DFT results

- HfCuSn (P63mc): DFT (r2SCAN) (remark: without LO-TO splitting) highest-frequency Γ mode without LO–TO splitting 208 cm-1
- Cu₂CdGeSSe₃ (Cm), at 4 GPa: DFT (r2SCAN) (remark: without LO-TO splitting) highest-frequency Γ mode without LO–TO splitting 368 cm-1
- MgGeP₂O₈ (C2/m), -1% [001] uniaxial strain: r²SCAN+D3(BJ) (remark: without LO-TO splitting) highest-frequency Γ mode without LO–TO splitting 1259 cm-1
- strontium ruthenium rhodium germanide (Sr₂RuRhGe₂) (P4̄m2): DFT-PBEsol (remark: without LO-TO splitting) highest-frequency Γ mode without LO–TO splitting 254 cm-1
- anatase titania (I4₁/amd), (001) plane strained biaxially by -1.6%: DFT-PBEsol (remark: without LO-TO splitting) highest-frequency Γ mode without LO–TO splitting 659 cm-1; vs measured: unstrained TiO2 (anatase, I41/amd): highest zone-centre phonon 639 cm⁻¹ (powder, Raman)
- O1-NiO2 (P-3m1): HSE06+D3 (remark: without LO-TO splitting) highest-frequency Γ mode without LO–TO splitting 711 cm-1
- calcium copper phosphide (CaCuP) (P6₃/mmc): DFT-PBEsol (remark: without LO-TO splitting) highest-frequency Γ mode without LO–TO splitting 309 cm-1
- Hf2V3Rh (R-3m): DFT-PBEsol (remark: without LO-TO splitting) highest-frequency Γ mode without LO–TO splitting 349 cm-1
- W-Au compound WAu₄ (R3̄m): PET-OMat-S (machine-learned potential) (remark: without LO-TO splitting) highest-frequency Γ mode without LO–TO splitting 163 cm-1
- RbInSbH (P3m1), keeping the RbGaSbH lattice: DFT-PBEsol (remark: without LO-TO splitting) highest-frequency Γ mode without LO–TO splitting 1469 cm-1
- CaZn₃Se₃Te (R3m): PET-OMat-S (machine-learned potential) (remark: without LO-TO splitting) highest-frequency Γ mode without LO–TO splitting 248 cm-1
- TaNbCo6Al4 (I4/mmm), -2.25% biaxial strain in the (001) plane: DFT (r2SCAN) (remark: without LO-TO splitting) highest-frequency Γ mode without LO–TO splitting 437 cm-1
- orthorhombic SrCuO₂, at 5 GPa: PET-MAD-S 1.6 (machine-learned potential) (remark: without LO-TO splitting) highest-frequency Γ mode without LO–TO splitting 601 cm-1; vs measured: SrCuO2 (Cmcm) at ambient pressure: highest zone-centre phonon 580 cm⁻¹ (single crystal, polarized far-infrared reflectivity fit)
- BaSrCa₂Sb₂O (I4mm), (001) plane strained biaxially by -3.6%: PBEsol0 (remark: without LO-TO splitting) highest-frequency Γ mode without LO–TO splitting 343 cm-1
- aluminum tin oxide (AlSnO₃) (P3̄1m): DFT (r2SCAN) (remark: without LO-TO splitting) highest-frequency Γ mode without LO–TO splitting 769 cm-1
- high-pressure clinoenstatite (MgSiO3) (C2/c), -2.25% biaxial strain in the (001) plane: rigid-ion Morse (force field) (remark: doubtful: the cell's symmetry or starting geometry may have kept it from a lower structure; without LO-TO splitting) highest-frequency Γ mode without LO–TO splitting 946 cm-1; vs measured: unstrained MgSiO3 (R-3): highest zone-centre phonon 802 cm⁻¹ (powder, 293 K, Raman spectroscopy)
- CuAu-type copper indium sulfide, (001) plane strained biaxially by -1%: DFT (r2SCAN) (remark: without LO-TO splitting) highest-frequency Γ mode without LO–TO splitting 310 cm-1; vs measured: unstrained CuInS2 (I-42d): highest zone-centre phonon 328 cm⁻¹ (infrared spectroscopy)
- Rh2In3 (P-3m1), -0.8% uniaxial strain along [0001]: HISS (remark: without LO-TO splitting) highest-frequency Γ mode without LO–TO splitting 204 cm-1
- Eu-Pd-Pt-Ag compound EuPd₂Pt₂Ag (Imm2): DFT-PBEsol (remark: without LO-TO splitting) highest-frequency Γ mode without LO–TO splitting 275 cm-1
- SrAlInSnO₆ (R3): r²SCAN+D3(BJ)-ATM (remark: without LO-TO splitting) highest-frequency Γ mode without LO–TO splitting 693 cm-1
- Mg₂Sc₂S₂Se₃ (P3̄m1), keeping the Mg₂Ga₂S₂Se₃ lattice: HSE06+D3 (remark: without LO-TO splitting) highest-frequency Γ mode without LO–TO splitting 508 cm-1
- TiClI₃ (P6₃mc), at 3 GPa: optB88-vdW (remark: without LO-TO splitting) highest-frequency Γ mode without LO–TO splitting 457 cm-1
- yttrium silver germanide (YAg₃Ge) (P4mm): DFT-PBEsol (remark: without LO-TO splitting) highest-frequency Γ mode without LO–TO splitting 235 cm-1
- In₂S₂BrI (Cm): r²SCAN+D3(BJ) (remark: without LO-TO splitting) highest-frequency Γ mode without LO–TO splitting 316 cm-1
- BaMg4Ge2Si (P4/mmm): PET-MAD-S 1.6 (machine-learned potential) (remark: without LO-TO splitting) highest-frequency Γ mode without LO–TO splitting 302 cm-1
- A15 Mo₃Pt: DFT-PBEsol (remark: without LO-TO splitting) highest-frequency Γ mode without LO–TO splitting 263 cm-1
- calcium zinc oxide (CaZn₂O₃) (P6₃mc): PET-MAD-S 1.6 (machine-learned potential) (remark: without LO-TO splitting) highest-frequency Γ mode without LO–TO splitting 613 cm-1
- Al-La-Y compound Al₄LaY (F4̄3m): DFT (r2SCAN) (remark: without LO-TO splitting) highest-frequency Γ mode without LO–TO splitting 353 cm-1
- sulphuryl chloride (Fdd2), at 4 GPa: PET-OMat-S+D3(BJ) (machine-learned potential) (remark: without LO-TO splitting) highest-frequency Γ mode without LO–TO splitting 1348 cm-1
- strontium tantalum oxide (Sr₃Ta₂O₈) (R3̄m): SevenNet-0 (machine-learned potential) (remark: without LO-TO splitting) highest-frequency Γ mode without LO–TO splitting 868 cm-1
- AlCl2I (C2/m): DFT (LDA) (remark: without LO-TO splitting) highest-frequency Γ mode without LO–TO splitting 544 cm-1
- Y₂In₂Se₅S (Cm), -1.5% [001] uniaxial strain: rVV10 (remark: without LO-TO splitting) highest-frequency Γ mode without LO–TO splitting 265 cm-1